Calculated properties

compound; space group; system; functional; remark; result; measured
HfSeS; No. 164; ε_biax = +3% in the (0001) plane, all other strains zero; r2SCAN+rVV10; -; "orientationally averaged effective hole mass (harmonic average) 0.308 mₑ; E_strained − E_unstrained 20.83 meV/atom; average in-plane stress (σxx + σyy)/2 (tensile > 0) 4.403 GPa"; -
HgZn3S3Te; No. 8; uniaxial strain ε = -0.75% along [001]; HSE06+D3(BJ)-ATM; doubtful: it includes the strain energy of another functional's geometry; E_strained − E_unstrained -0.174 meV/atom; -
Mn2STe; No. 166; uniaxial strain ε = +1.2% along [0001]; PET-OMat-S (machine-learned potential); -; volume per atom 19.2 A^3/atom; -
Y2CoAgBi2; No. 160; biaxial ε∥ = +2%, (0001) plane; DFT (PBEsol); -; "E_strained − E_unstrained 7.979 meV/atom; average in-plane stress (σxx + σyy)/2 (tensile > 0) 2.691 GPa"; -
Ga3AsSb2; No. 119; uniaxial strain ε = +1.2% along [001]; r2SCAN meta-GGA; -; lowest q = 0 optical phonon frequency ν_opt (minus sign if imaginary) 49.78 1/cm; -
BiGaSe2Te; -; free-standing 2D crystal, using the BiSbSe2Te cell parameters; DFT (PBEsol); doubtful; IP 5.92 eV; -
Be2Cd3S4Te; I-4m2; -; r2SCAN meta-GGA; -; volume per atom 22.2 A^3/atom; -
PdInSn2; No. 164; -; PET-OMat-S (machine-learned potential); -; ΔEf -0.26 eV atom⁻¹; -
Pb2ZrTiO6; No. 99; ε_biax = -4.5% in the (001) plane, all other strains zero; DFT (PBEsol); -; "mean nearest-neighbour distance 1.998 Å; d_min(O–first shell) 1.767 Å; longest O–X distance (X = first-shell neighbor) 2.012 Å"; -
SiO2; No. 180; -; r2SCAN meta-GGA; -; computed bandgap energy 6.07 eV; SiO2 (hexagonal, P3121): band gap = 8.9 eV (direct)
Bi7As3; No. 8; biaxial ε∥ = -3%, (010) plane; r2SCAN meta-GGA; -; computed bandgap energy 0.00 eV; -
hexagonal Gd2O3; No. 164; uniaxial strain ε = -1.5% along [1-100]; r2SCAN meta-GGA; -; volume per atom 14.2 A^3/atom; unstrained Gd2O3 (Ia-3): volume = 15.70 Å³/atom (diffraction)
InAl2Sb3; No. 156; -; DFT (PBE); -; "G_Hill 25.66 GPa; polycrystalline Young's modulus (Hill) 64.78 GPa; second-order elastic constant C11 83.79 GPa; second-order elastic constant C12 28.33 GPa; second-order elastic constant C13 23.64 GPa"; -
SrVP2; No. 64; -; PET-OMat-S (machine-learned potential); -; volume per atom 23.5 A^3/atom; -
Mg4ZnSe5; No. 87; -; MACE-MPA-0 (machine-learned potential); -; "second-order elastic constant C44 41.82 GPa; Poisson's ratio (Hill) 0.238; polycrystalline longitudinal sound velocity 5.095 km/s; transverse elastic wave velocity in the polycrystal 2.986 km/s; Debye temperature ΘD from the average sound velocity 359.8 K"; -
TaVB2; No. 166; -; DFT-LDA; -; "density of states N(E) averaged over approximately EF ± 0.2 eV 0.257 states/eV per atom; average Fermi velocity 4.545 10⁵ m/s"; -
Pb2NbTiO6; No. 99; -; DFT (PBE); -; "cell length a 5.694 Å; lattice parameter c 4.040 Å; average nearest-neighbor distance at the 6-coordinate Nb site 2.020 Å"; -
B1 TiC; -; biaxial ε∥ = +1.5%, (001) plane; LAK; -; volume per atom 10.6 A^3/atom; unstrained TiC (Fm-3m): volume = 10.13 Å³/atom (diffraction)
Cd2SeTe; No. 156; biaxial ε∥ = +1.6%, (0001) plane; GW (G₀W₀@PBE); -; computed direct band gap 0.864 eV; -
Ni15Al4Ge; No. 123; strained +2.25% in shear between [110] and [001]; DFT (PBEsol); -; magnetic moment per atom 0.14 μB per atom; -
CoPdFe; No. 164; -; LDA (VWN); -; magnetic moment per atom 1.54 μB per atom; -
spinel Sn3N4; Fd-3m; -; HSEsol; -; computed bandgap energy 1.58 eV; band gap = 1.6 eV (γ, spinel, direct, approximate)
InGaAl2O6; No. 146; uniaxial strain ε = -1.5% along [11-20]; DFT (PBE); -; "E_strained − E_unstrained 2.143 meV/atom; uniaxial tensile stress (negative in compression) -4.352 GPa"; -
NaNbO3; No. 160; -; DFT (PBE); -; "lowest q = 0 optical phonon frequency ν_opt (minus sign if imaginary) 90.17 1/cm; ε∞ (isotropic average) 5.138; n∞ (orientational average) 2.267; birefringence (ne − no) -0.107"; -